First-principles data

Calculations on Mg2Zn11 (Pm-3, cubic) with DFT (r2SCAN) yield a theoretical E_gap of 0.00 eV.
Calculations on CaCoGe (Pnma) with DFT (r2SCAN) yield a theoretical E_gap of 0.00 eV.
Calculations on zirconium pyroarsenate (C2/c, monoclinic) with DD-r2SCANH with spin-orbit coupling yield a theoretical E_gap of 7.86 eV.
Calculations on r-BS (R-3m) with hybrid DFT (HSE06) yield a theoretical E_gap of 2.95 eV. As measured, it has a band gap of 3.1 eV (rhombohedral layered r-BS, powder, 300 K, UV-visible absorption spectroscopy).
Calculations on ThO(TeO3) (P2_1/c, monoclinic) with r2SCAN+D4 yield a theoretical E_gap of 4.32 eV.
Calculations on Be2PoTe (I-42d, tetragonal) with hybrid DFT (HSE06) yield a theoretical E_gap of 2.35 eV.
Calculations on CrB-type ZrPt with DFT (r2SCAN) yield a theoretical E_gap of 0.00 eV. Measurements on it find a band gap of 0 eV (a metal, no gap).
Calculations on indium antimonate (P-42_1m, tetragonal) with r2SCAN+rVV10 yield a theoretical E_gap of 1.53 eV.
With GW (G0W0@r2SCAN), we obtain for BaSc2Se4 (Pnma) (start: r²SCAN) a theoretical E_gap of 2.28 eV.
With HSE06+D3, we obtain for TaOF2 (C2/m, monoclinic) a theoretical E_gap of 1.39 eV.
With hybrid DFT (HSE06), we obtain for Ag3RhCl6 (P2_1/c, monoclinic) a theoretical E_gap of 2.52 eV.
With hybrid DFT (HSE06), we obtain for ZnPtV2O8 (Pmma, orthorhombic) a theoretical E_gap of 2.54 eV.
Calculations on LiBiCr2O8 (I-4, tetragonal) with hybrid DFT (HSE06) yield a theoretical E_gap of 2.83 eV.
Calculations on La3Mg3Ni2Au (P-62m, hexagonal) with DFT (r2SCAN) yield a theoretical E_gap of 0.00 eV.
With DD-RSH-CAM with spin-orbit coupling, we obtain for Cs2KBiCl6 (P2_1/c, monoclinic) a theoretical E_gap of 5.66 eV. Experiment gives Cs2KBiCl6 (Fm-3m) an optical gap of 3.35 eV (powder, diffuse reflectance).
With r2SCAN+rVV10, we obtain for LiCuO2 (Cmme) a theoretical E_gap of 0.68 eV.
Calculations on BiCd2GaO6 (R3, rhombohedral) with hybrid DFT (HSE06) yield a theoretical E_gap of 1.89 eV.
With hybrid DFT (HSE06), we obtain for Sr3SnSe4 (Pmm2, orthorhombic) a theoretical E_gap of 2.17 eV.
With DFT (PBE), we obtain for Cs2Ba2Au7Sn2 (R-3m, rhombohedral) a theoretical E_gap of 0.00 eV.
With r2SCAN+rVV10, we obtain for BeZr6I12 (R-3) a theoretical E_gap of 1.00 eV.
With evGW0, we obtain for scheelite-type CaMoO4 (I41/a) a theoretical E_gap of 5.99 eV. Experimentally, it has a band gap of 4.5 eV (tetragonal scheelite, single crystal, optical absorption).
Calculations on Sc2CBr2 (R-3m, rhombohedral) with r2SCAN+rVV10 yield a theoretical E_gap of 0.98 eV.
Calculations on TaS2I2 (C2/m) with HSE06 with spin-orbit coupling yield a theoretical E_gap of 2.11 eV.
With hybrid DFT (HSE06), we obtain for NiAs-type magnesium selenide a theoretical E_gap of 3.37 eV. In the lab, MgSe (zinc blende, F-43m) shows a band gap of 4.05 eV (300 K).